We ran HSE06 hybrid DFT on YBiO2Se (space group Cmcm, orthorhombic) and found that its maximum distance from O to its first-shell neighbors is 2.266 angstrom.
We ran MACE-MPA-0 (machine-learned potential) on Sn3Pb2Si3 (space group P3m1) and found that its lowest q = 0 optical phonon frequency ν_opt (minus sign if imaginary) is 30.69 cm⁻¹.
We ran r2SCAN meta-GGA on yttrium indium gallium phosphide (Y2InGa2P5) (space group I4mm, tetragonal) and found that its volume per atom is 20.4 A^3/atom.
When lanthanum iridium palladium antimonide (LaIrPdSb2) (space group P4/nmm, tetragonal) is calculated with DFT (PBEsol), the volume per atom is 21.8 A^3/atom.
We ran r2SCAN+rVV10 on PdSBr (space group C2/m, monoclinic) (+3% equibiaxial strain in (001), other strain components zero) and found that its E(ε) − E(0) is 11.28 meV atom⁻¹ and its average in-plane stress (tensile positive) is 2.466 GPa.
When LaHI2 (space group P63/mmc) is calculated with HSE06+D3(BJ), the computed band gap is 3.98 eV.
When RbNiO6I (space group P312, trigonal) is calculated with revTPSS, the computed direct band gap is 1.427 eV.
We ran DFT-LDA on V2Pt2Se7Te (space group P3m1, trigonal) (non-spin-polarized) and found that its electronic density of states near the Fermi level (within about 0.4 eV) is 0.582 states/eV per atom.
We ran DFT-LDA on Te2BiAsCl2 (space group Cm, monoclinic) (remark: doubtful: it includes the strain energy of another functional's geometry) and found that its formation energy from the elements is -0.55 eV/atom.
We ran DD-r2SCANH on YGaI2Cl2 (space group P-1, triclinic) (under biaxial strain of -1% in the (001) plane) and found that its computed band gap is 3.33 eV.
We ran SevenNet-0 (machine-learned potential) on Ni9ZnBi2 intermetallic (space group P4/mmm, tetragonal) (remark: without LO-TO splitting) and found that its highest Γ-point phonon frequency is 235 cm⁻¹.
We ran HSE06 hybrid DFT on magnesium tin fluoride (MgSnF6) (space group P4/mmm, tetragonal) (ordered P4/mmm structure with 67% unlike-atom pairs) and found that its computed band gap is 5.32 eV.
We ran SCAN on GaBN2 (space group P3m1, trigonal) and found that its computed band gap is 3.58 eV.
When TiNbMo5 intermetallic (space group Fmm2, orthorhombic) is calculated with MACE-MPA-0 (machine-learned potential), the formation energy from the elements is -0.06 eV/atom.
We ran SevenNet-l3i5 (machine-learned potential) on Ba2FeNi3P8 (space group P-4m2) and found that its G_H is 36.75 GPa, its Hill-averaged Young's modulus is 97.41 GPa, its elastic stiffness coefficient c11 is 151.8 GPa, its elastic stiffness coefficient c12 is 69.61 GPa, its elastic stiffness coefficient c13 is 62.77 GPa and its elastic stiffness coefficient c33 is 143.6 GPa.
When Y6As2Sb3Bi (space group C2/m, monoclinic) (under biaxial strain of -1.5% in the (001) plane) is calculated with PET-OMAD-S (machine-learned potential), the E(ε) − E(0) is 4.377 meV atom⁻¹ and the average in-plane stress (tensile positive) is -1.780 GPa.
When magnesium scandium oxide (Mg2Sc6O) (space group Fm-3m, cubic) is calculated with AM05, the computed band gap is 0.00 eV.
When Lu2NiIrAl4 intermetallic (space group Amm2, orthorhombic) (under biaxial strain of +3% in the (010) plane) is calculated with DFT (PBEsol), the electronic density of states near the Fermi level (within about 0.2 eV) is 0.516 states/eV per atom, the E(ε) − E(0) is 13.06 meV atom⁻¹ and the average in-plane stress (tensile positive) is 3.668 GPa.
We ran r2SCAN meta-GGA on Ta (space group Im-3m) (+2.25% shear strain between [001] and [110]) and found that its electronic density of states near the Fermi level (within about 0.2 eV) is 1.289 states/eV per atom, its mean Fermi speed is 6.079 10⁵ m/s, its E(ε) − E(0) is 1.869 meV atom⁻¹ and its shear stress τ is 1.518 GPa.
Experimentally, C5H5BrClN (Pca21) at ambient pressure has a volume of 12.89 Å³/atom (297 K, diffraction). When C5H5BrClN (space group Pca21) (at 1.5 GPa) is calculated with PET-OMat-S+D3(BJ) (machine-learned potential) (remark: doubtful: it relaxed to a cell whose proportions differ from the given one's by over 8%), the volume per atom is 11.4 A^3/atom.
When magnesium cadmium mercury sulfide (MgCdHgS3) (space group C222_1, orthorhombic) is calculated with r2SCAN meta-GGA, the computed band gap is 1.53 eV.
We ran HSE06 hybrid DFT on Al7P6Sb (space group Cm, monoclinic) (at 2 GPa) and found that its computed band gap is 1.13 eV.
When Mg2SiO4 (space group P-3m1, trigonal) is calculated with DFT (PBEsol), the directionally averaged hole effective mass (harmonic mean) is 3.231 m₀.
When ZrS2O8 (space group C2/m, monoclinic) (in the unit cell of PtS2O8) is calculated with DD-PBE0, the computed direct band gap is 6.997 eV and the median ħω of optical transitions is 14.76 eV.
When LaSO (space group Cmce, orthorhombic) (+3.6% [100]/[001] shear strain) is calculated with DFT (PBEsol), the ⟨d_NN⟩ is 2.277 angstrom, the shortest O–X distance (X in the first shell) is 2.360 angstrom and the maximum distance from O to its first-shell neighbors is 2.406 angstrom.
When LaNi4Si (space group Cmmm) is calculated with AM05, the formation energy from the elements is -0.57 eV/atom.
We ran GW (G0W0@r2SCAN) on Ge2S3H2 (space group R-3) (+1.5% biaxial strain in the (0001) plane) and found that its computed direct band gap is 4.786 eV.
When Li2TeBr6 (space group R-3, rhombohedral) is calculated with MACE-MPA-0+D3(BJ) (machine-learned potential), the lowest q = 0 optical phonon frequency ν_opt (minus sign if imaginary) is 67.94 cm⁻¹.
We ran DD-r2SCANH on yttrium gallium oxide (YGaO3) (space group Pm-3m, cubic) and found that its computed direct band gap is 5.687 eV.
When WMoSSe2Te (space group P3m1, trigonal) (+2% equibiaxial strain in (0001), other strain components zero) is calculated with PET-MAD-S 1.6+D3(BJ) (machine-learned potential), the E(ε) − E(0) is 10.42 meV atom⁻¹ and the average in-plane stress (tensile positive) is 3.848 GPa.
We ran EAM (force field) on Pt5Ag intermetallic (space group P-62m, hexagonal) and found that its lowest q = 0 optical phonon frequency ν_opt (minus sign if imaginary) is 67.60 cm⁻¹.
When C10H14N4NiO10 (space group P-1, triclinic) is calculated with rVV10, the largest on-site spin moment is 1.602 μ_B.